Calculations on TiS3 (space group P21/m) with PBE+D3(BJ) yield a mean atomic volume of 17.8 Å^3/atom. In experiments on it, the volume is 18.12 Å³/atom (293 K, diffraction).

Calculations on YGa3N4 (space group Pm) with r²SCAN yield a mean atomic volume of 12.9 Å^3/atom.

Calculations on Si3SnC2 (space group P321) with PBEsol yield a mean atomic volume of 14.5 Å^3/atom.

Calculations on Cs2PdI2Br4 (space group I4/mmm) with rev-vdW-DF2 yield a mean atomic volume of 35.7 Å^3/atom. As measured, it has a volume of 36.38 Å³/atom (diffraction).

Calculations on CrVO4 (space group I41md) with PBE yield a mean atomic volume of 9.9 Å^3/atom. Experiment gives CrVO4 (Cmcm) a volume of 11.38 Å³/atom (diffraction).

Calculations on BiAs (space group R3m) with PBE yield a mean atomic volume of 29.2 Å^3/atom.

Calculations on Pt3Te3SeS2 (space group R3) with PET-OMat-S (machine-learned potential) yield a mean atomic volume of 22.6 Å^3/atom.

With PBE+D3(BJ), we obtain for CdI2-type PtSe2 a mean atomic volume of 19.8 Å^3/atom. As measured, PtSe2 (P-3m1) has a volume of 20.18 Å³/atom (diffraction).

With SevenNet-0 (machine-learned potential), we obtain for ordered Ge0.5Si0.5O2 (space group Pmn21) a mean atomic volume of 8.9 Å^3/atom.

With MACE-MPA-0+D3(BJ) (machine-learned potential), we obtain for Bi2SSe2 (space group R-3m) a mean atomic volume of 27.2 Å^3/atom.

With PET-OMat-S (machine-learned potential), we obtain for Be6Te5Se (space group Cm) a mean atomic volume of 21.8 Å^3/atom.

Calculations on ordered Cs2Sb1.5As1.5 (space group Cm) with PBE yield a mean atomic volume of 47.4 Å^3/atom.

Calculations on TiNbC2 (space group P4/mmm) with PBEsol yield a mean atomic volume of 10.5 Å^3/atom.

With PBE, we obtain for ZnZrO3 (space group C2/m) a mean atomic volume of 13.7 Å^3/atom.

Calculations on LaY3Al4O12 (space group Im-3m) with PBEsol yield a mean atomic volume of 10.1 Å^3/atom.

Calculations on Hg3S2Te (space group P3m1) with PET-MAD-S 1.6 (machine-learned potential) yield a mean atomic volume of 29.1 Å^3/atom.

Calculations on CsRbNa2Be2F8 (space group P3) with PBEsol+D3(BJ) yield a mean atomic volume of 16.5 Å^3/atom.

With r²SCAN, we obtain for YNb5VSn6 (space group Cmm2) a mean atomic volume of 20.9 Å^3/atom.

Calculations on GeC3 (space group P-4m2) with PBEsol yield a mean atomic volume of 8.6 Å^3/atom.

With SevenNet-l3i5 (machine-learned potential), we obtain for PdTeSe (space group C2/m) a mean atomic volume of 22.9 Å^3/atom.

Calculations on YAl3N4 (space group R-3m) with PBEsol yield a mean atomic volume of 9.8 Å^3/atom.

With LDA, we obtain for ilmenite-type NaNbO3 (space group R-3) a mean atomic volume of 12.3 Å^3/atom. In the lab, it shows a volume of 12.83 Å³/atom (diffraction).

Calculations on Ta3Nb4VN8 (space group Cm) with MACE-MPA-0 (machine-learned potential) yield a mean atomic volume of 10.7 Å^3/atom.

Calculations on CdZnSeTe (space group P3m1) with Stillinger-Weber (force field) yield a mean atomic volume of 27.8 Å^3/atom.